CoNiCuSn (space group P21/m), -1.5% uniaxial strain along [001] by DFT-PBE → V/N 13 Å³/atom
barium strontium indium oxide BaSrIn2O5 (space group Cc) by DFT-PBE → V/N 17 Å³/atom
FeCoPd (space group P3m1), +1% uniaxial strain along [0001] by DFT-PBEsol → V/N 12 Å³/atom
Fe3Co3Ga2C (space group P4mm), +1% biaxial strain in the (001) plane by DFT-PBE → V/N 11 Å³/atom
CaCdAsBr (space group Pmm2), pressure: 2 GPa by revTPSS → V/N 25 Å³/atom
wurtzite InAs (space group P63mc) by PBE+D3(BJ) → V/N 29 Å³/atom [measured: InAs (F-43m): volume 27.79 Å³/atom (diffraction)]
GeSiCSn (space group Pmn2_1), -2% [001] uniaxial strain by MACE-MPA-0 (machine-learned potential) → V/N 19 Å³/atom
PbGeP2 (space group P3m1) by PET-OMat-S+D3(BJ) (machine-learned potential) → V/N 27 Å³/atom
ZrMoCN (space group P3m1), -1.5% [0001] uniaxial strain by PET-MAD-S 1.6 (machine-learned potential) → V/N 12 Å³/atom
Ge3Si (space group C2/m), +2% [001] uniaxial strain by Tersoff (force field) → V/N 22 Å³/atom
tin telluride SnTe2 (space group Fd-3m), (001) plane strained biaxially by +1.5% by DFT (LDA) → V/N 30 Å³/atom
potassium lead tin bromide K2PbSnBr6 (space group P4/mmm), pressure: 2 GPa by PET-OMAD-S (machine-learned potential) → V/N 36 Å³/atom
Sn2GeSi (space group Pmm2), -0.75% biaxial strain in the (100) plane by GFN1-xTB (tight binding) → V/N 27 Å³/atom
titanium indium antimonide Ti6InSb (space group P-6m2), pressure: 7.5 GPa by DFT (LDA) → V/N 16 Å³/atom
silver lithium oxide AgLi7O4 (space group P2/m) by WC → V/N 13 Å³/atom
hafnium vanadium selenide Hf3V2Se10 (space group P-3m1), (0001) plane strained biaxially by -1.5% by PBE+D3(BJ) → V/N 22 Å³/atom
scandium aluminum oxide ScAl3O6 (space group Cm), (100) plane strained biaxially by +1% by rigid-ion Morse (force field) → V/N 10 Å³/atom
Li2InPb intermetallic (space group Fm-3m) by DFT-r2SCAN → V/N 21 Å³/atom
indium gallium nitride In3GaN4 (space group Amm2), pressure: 6 GPa by PET-OMat-S+D3(BJ) (machine-learned potential) → V/N 14 Å³/atom
tin oxide SnO2 (space group P6_222) by PET-MAD-S 1.6+D3(BJ) (machine-learned potential) → V/N 22 Å³/atom [measured: SnO2 (P42/mnm): volume 11.91 Å³/atom (diffraction)]
CdSiO3 (space group C2/m) by SevenNet-0 (machine-learned potential) → V/N 11 Å³/atom [measured: CdSiO3 (P21/c): volume 12.62 Å³/atom (293 K, diffraction)]
LuIn3 intermetallic (space group Pm-3m) by DFT-r2SCAN → V/N 24 Å³/atom [measured: volume 23.59 Å³/atom (diffraction)]
Na2LiF3 (space group P-3m1), +2% biaxial strain in the (0001) plane by PBEsol+D3(BJ) → V/N 11 Å³/atom
Si2CN4 (space group Aea2), +2.4% biaxial strain in the (001) plane by MACE-MPA-0 (machine-learned potential) → V/N 14 Å³/atom